We ran DFT (r2SCAN) on the calcium titanium oxide CaTi₂O₅ (Pbam, no. 55) and found that its volume is 11.8 Å³/atom. When a random solid solution of InAs₁₋ₓSbₓ (x = 0.511) (F4̄3m, no. 216) is calculated with r²SCAN+rVV10, the volume is 31.3 Å³/atom. When a random solid solution of AgGaₓAl₁₋ₓO₂ (x = 0.1) (R3̄m, no. 166) is calculated with DFT (r2SCAN), the volume is 11.1 Å³/atom. When chalcopyrite InGaAs₂ is calculated with r²SCAN+rVV10, the volume is 25.1 Å³/atom. When a random solid solution of Ti₃Al₀.₇₅Si₀.₂₅C₂ (P6₃/mmc, no. 194) is calculated with DFT (r2SCAN), the volume is 12.5 Å³/atom. When a random alloy of ScMn0.722Ag0.278Ge (P-62m) is calculated with DFT (r2SCAN), the volume is 17.6 Å³/atom. When wurtzite CdTe (P63mc) is calculated with r²SCAN+rVV10, the volume is 34.7 Å³/atom. Experimentally, CdTe (F-43m) has a volume of 34.01 Å³/atom (diffraction). When the cobalt technetium oxide CoTc₂O₈ (P3̄m1, no. 164) is calculated with r²SCAN+U+rVV10, the volume is 15.0 Å³/atom. When Nb4FeP (P4/mcc) is calculated with DFT (r2SCAN), the volume is 15.8 Å³/atom. We ran r²SCAN+rVV10 on Ba3Ta2S7 (Cmmm) and found that its volume is 24.0 Å³/atom. When Ba2ZnTeO6 (R-3m) is calculated with DFT (r2SCAN), the volume is 14.1 Å³/atom. We ran DFT (r2SCAN) on a random solid solution of Ta₅Si₀.₇₅Ga₂.₂₅ (I4/mcm, no. 140) and found that its volume is 16.4 Å³/atom.